Computed values

Q: What does DFT-PBEsol give for Ti₆O (P3̄1m) (biaxial ε∥ = -3.6%, (112̄0) plane)?
A: The cell volume per atom is 14.2 Å3/atom.
As measured, unstrained Ti6O (P-31m) has a volume of 15.43 Å³/atom (diffraction).

Q: What does optPBE-vdW give for BiCl₃ (bismuth trichloride) (Pmmn)?
A: The cell volume per atom is 29.6 Å3/atom.
As measured, BiCl3 (Pna21) has a volume of 27.58 Å³/atom (diffraction).

Task: estimate the PET-MAD-S 1.6+D3(BJ) (machine-learned potential) result for Ga₄Al₄Se₇S (P3m1) (biaxial ε∥ = +3%, (0001) plane).
Answer: cell volume per atom 25.2 Å3/atom

Q: What does PET-OMat-S (machine-learned potential) give for InScTl₂Se₄ (P2/m)?
A: The cell volume per atom is 27.5 Å3/atom.

Q: What does DFT-PBEsol give for In4NSb3 (R3m)?
A: The cell volume per atom is 29.5 Å3/atom.

Q: What does DFT (r2SCAN) give for Ta₇Nb (Pmmm)?
A: The cell volume per atom is 18.1 Å3/atom.

Task: estimate the AM05 result for Ge₂TeS₃ (C2) ([010] axis strained uniaxially by +1%).
Answer: cell volume per atom 28.1 Å3/atom

Q: What does MEAM (force field) give for PtFe₁₅ (Pm3̄m) ([001] axis strained uniaxially by -1%)?
A: The cell volume per atom is 11.9 Å3/atom.

Task: estimate the EAM (force field) result for Ti₆MoCo₅ (Immm).
Answer: cell volume per atom 14.7 Å3/atom

Q: What does DFT (LDA) give for K₄CdAsP (R3m)?
A: The cell volume per atom is 34.3 Å3/atom.

Q: What does hybrid DFT (HSE06) give for La₃YLu₂O₉ (P3m1) ([0001] axis strained uniaxially by +1%)?
A: The cell volume per atom is 14.8 Å3/atom.

Task: estimate the PET-MAD-S 1.6 (machine-learned potential) result for NaNbWO₆ (P4̄2₁m).
Answer: cell volume per atom 12.4 Å3/atom

Task: estimate the r2SCAN+rVV10 result for TiPt₂Al₅ (I4/mmm).
Answer: cell volume per atom 15.0 Å3/atom

Q: What does DFT (r2SCAN) give for tetragonal SrHfO3 (I4/mcm) (-1.5% uniaxial strain along [110])?
A: The cell volume per atom is 13.5 Å3/atom.

Q: What does MACE-MPA-0 (machine-learned potential) give for LuInOSe₂ (P4/nmm)?
A: The cell volume per atom is 21.3 Å3/atom.

Q: What does DFT-PBEsol give for Cs₂HfF₄Br₂ (C2/m) (biaxial ε∥ = +1%, (001) plane)?
A: The cell volume per atom is 28.0 Å3/atom.

Task: estimate the HSE12 result for Au₆In₅Bi (R32) ([11̄00] axis strained uniaxially by +4.5%).
Answer: cell volume per atom 23.1 Å3/atom

Task: estimate the BEEF-vdW result for IrPtCo₃Al₅ (P4mm).
Answer: cell volume per atom 12.8 Å3/atom

Q: What does DFT (r2SCAN) give for Sr₂PbO₂S₂ (C2/m)?
A: The cell volume per atom is 21.0 Å3/atom.

Task: estimate the r2SCAN+D3(BJ) result for tetragonal CHN (I4mm) (at 3 GPa).
Answer: cell volume per atom 10.2 Å3/atom

Task: estimate the DFT (LDA) result for Cd₂SiGeP₃Bi (P1).
Answer: cell volume per atom 23.6 Å3/atom

Task: estimate the DFT (r2SCAN) result for SrAgBi (P6̄m2).
Answer: cell volume per atom 31.1 Å3/atom
In the lab, SrAgBi (P63/mmc) shows a volume of 29.10 Å³/atom (diffraction).

Q: What does EAM (force field) give for TaWMo₂Co₁₂ (P6̄m2) (biaxial ε∥ = -2%, (0001) plane)?
A: The cell volume per atom is 11.8 Å3/atom.

Task: estimate the DFT-PBEsol result for TaW2Cu (Fm-3m).
Answer: cell volume per atom 15.3 Å3/atom